DFT results

| Crystal | Space group | Case | Theory | Remark | Result | observed |
|---|---|---|---|---|---|---|
| HgAg5Ba2 | Cmcm | - | r2SCAN+rVV10 | - | incompressibility 49 GPa | - |
| tetragonal spinel Mn3O4 | - | - | r²SCAN | - | shear modulus 48 GPa; Young's modulus (Y) 130 GPa | - |
| DySb3S6 | P21/m | - | HSE | 4f levels left out | computed electronic band gap 1.51 eV | - |
| Ni7ScCa2P3 | I-4m2 | - | r²SCAN | - | formation energy per atom -0.73 eV atom⁻¹ | - |
| WC-type NbN | P-6m2 | - | r²SCAN | - | incompressibility 332 GPa | NbN (hexagonal epsilon-NbN, P63/mmc): bulk modulus 373.3 GPa (ceramic, 300 K, ultrasonic interferometry) |
| Co4Fe5 | I4/mmm | - | r2SCAN, for the best-conducting or the mean polarisation | above a zero of ε1 at 2.43 eV that is too damped to count | lowest plasmon energy (best-conducting or mean polarization) 6.96 eV | - |
| (110) Al3CuNb2 surface | P4_332 | - | r²SCAN | - | surface formation energy 2.34 J m⁻² | - |
| AgBSe2 | C2 | - | r2SCAN+rVV10 | - | shear modulus 17 GPa; Young's modulus (Y) 48 GPa | - |
| NbTi2O6 | P4_2/mnm | - | r²SCAN | - | transparency bandwidth above the lowest plasmon energy 0.00 eV; spectral width of the hyperbolic region 0.00 eV; C* (CIE L*C*h) 12; CIE L* 41; a* (CIE 1976 L*a*b*) -3; CIELAB b* -12 | - |
| TlAgCd2Se4 | Cm | - | r2SCAN+rVV10 | - | mean atomic volume 28.5 Å³ per atom | - |
| Ni2Pa3B2N3 | I4/mmm | - | r²SCAN | the magnetic order is undecided | largest atomic magnetic moment 0.35 μB; spontaneous magnetization 0.06 T; spin polarization ratio at the Fermi energy (absolute value) 29 %; E(lowest non-FM order) − E(FM) 0.0 meV per magnetic atom | - |
| Zr2Mg | R-3m | - | optB86b-vdW | - | net magnetic moment μ 0.00 Bohr magnetons per atom | - |
| K2Sb4O11 | C2/m | - | r2SCANh | - | static relative permittivity 14.1 | - |
| ordered Mg0.5Hg0.5Se | I-42d | temperature: 300 | derived from AMSET without the carriers' screening of phonons (r2SCAN's bands fitted to HSE06's, with spin-orbit coupling), and from the phonons' Boltzmann equation (r2SCAN+rVV10) | - | peak p-type ZT at 300 K with the calculated lattice thermal conductivity 0.1601 | - |
| GaZnAgTe3 | Cm | - | HSE06 with spin-orbit coupling where it matters, over all directions | - | electron effective mass 0.12 m₀ | - |
| (100) SnGa4Sb2Te surface | I-4 | - | r2SCAN+rVV10 | - | surface formation energy 0.75 J m⁻² | - |
| W3Ni3C | Fd-3m | - | r²SCAN | - | net magnetic moment μ 0.00 Bohr magnetons per atom | - |
| ordered Mg0.25Hg0.5Cd0.25S | I-42m | - | r²SCAN | - | net magnetic moment μ 0.00 Bohr magnetons per atom | - |
| Tb3Sb2Te | C2/c | - | r2SCAN+rVV10 | - | formation energy per atom -1.52 eV atom⁻¹ | - |
| MnNi5As | P4/mmm | - | r²SCAN | - | largest atomic magnetic moment 3.68 μB; spontaneous magnetization 0.68 T; spin polarization ratio at the Fermi energy (absolute value) 20 %; E(lowest non-FM order) − E(FM) 7 meV per magnetic atom | - |
| Ti2MgO4 | Cc | - | r2SCAN+U | - | density 4.13 g/cm³; ΔE vs. competing phases 97 meV per atom | Ti2MgO4 (spinel, Fd-3m): density 4.05 g/cm³ (pycnometry) |
| Zr2Na5F13 | C2/m | - | r²SCAN | - | computed electronic band gap 7.04 eV | - |
| RuCo3Y2 | R-3m | - | r2SCAN, with independent particles | - | extinction coefficient κ of the film at a wavelength of 193 nm 1.95; real part of the film's complex refractive index at 193 nm 1.09 | - |
| In2BaP2 | P6_3/mmc | - | G₀W₀@r2SCAN (with r2SCAN's spin-orbit coupling added) | - | computed direct QP gap (G₀W₀+SOC) 0.85 eV; computed energy difference between the lowest direct and fundamental quasiparticle gaps (G₀W₀ including spin–orbit coupling) 0.00 eV | - |